Calculated properties

formula & space group & system & method & remark & result & experiment \\
\hline
Hf4CuZn & P4/mmm & - & OFR2 & - & DOS within ~0.2 eV of E$_F$ 0.661 states/eV per atom & - \\
Ir2Pt & Immm & - & SevenNet-l3i5 (machine-learned potential) & - & volume 15.0 Å^3/atom & - \\
Ta3Pd & Cmmm & - & revTPSS & - & DOS within ~0.2 eV of E$_F$ 0.946 states/eV per atom; mean Fermi velocity ⟨v$_F$⟩ 4.089 10⁵ m/s & - \\
ScZrRuFe & F-43m & -0.75% biaxial strain in the (001) plane & PBEsol & - & DOS within ~0.2 eV of E$_F$ 0.737 states/eV per atom; mean Fermi velocity ⟨v$_F$⟩ 4.045 10⁵ m/s; E$_{strain}$ 1.822 meV per atom; mean in-plane stress (negative in compression) -2.625 GPa & - \\
trigonal BaSr$_2$ZrSn$_2$O$_9$ & P3m1, #156 & - & PBEsol & - & formation enthalpy -2.66 eV per atom & - \\
hexagonal CePdSb & P6$_3$/mmc, #194 & - & HSE06 & - & magnetic moment per atom 0.34 μ_B/atom & CePdSb (hexagonal): saturation moment per atom = 0.4 μB (4.2 K, magnetization isotherm) \\
orthorhombic Ni$_5$Ge & Cmmm, #65 & - & r2SCAN & - & calculated density 9.314 g/cm3; mean nearest-neighbor separation 2.467 Å; a-axis lattice constant 3.557 Å; unit-cell parameter b 10.43 Å; unit-cell edge length c 3.517 Å; ⟨d$_{NN}$⟩ (Ge site, 12-fold coordination) 2.491 Å & - \\
tetragonal KAlTe$_2$ & I4/mcm, #140 & - & r2SCAN & - & a-axis lattice constant 8.673 Å; unit-cell edge length c 6.967 Å; calculated density 4.072 g/cm3; mean nearest-neighbor separation 2.859 Å & - \\
hexagonal Cu$_2$Si & P$\bar{6}$2m, #189 & - & r2SCAN+rVV10 & - & formation enthalpy 0.02 eV per atom & - \\
trigonal V$_2$O & P$\bar{3}$m1, #164 & - & PBEsol & - & volume 10.2 Å^3/atom & - \\
trigonal TiTaGaC & P$\bar{3}$m1, #164 & - & MACE-MPA-0 (machine-learned potential) & without LO-TO splitting & highest Γ-point phonon frequency 580 cm^-1 & - \\
Ta2Hf2Ru & I4/mmm & - & r2SCAN & - & volume 18.7 Å^3/atom & - \\
SrAgSi3 & I4mm & - & r2SCAN & - & volume 19.7 Å^3/atom & - \\
cubic NbRh$_2$ & Fd$\bar{3}$m, #227 & - & optB86b-vdW & - & computed E$_g$ 0.00 eV & - \\
ilmenite-type NaNbO3 & R-3 & - & LDA & - & computed min. direct gap 4.096 eV & NaNbO3 (Pbcm): smallest direct gap = 4.45 eV (295 K, spectroscopic ellipsometry) \\
trigonal RbCsPdC$_2$ & P3m1, #156 & - & LDA & - & formation enthalpy 0.06 eV per atom & - \\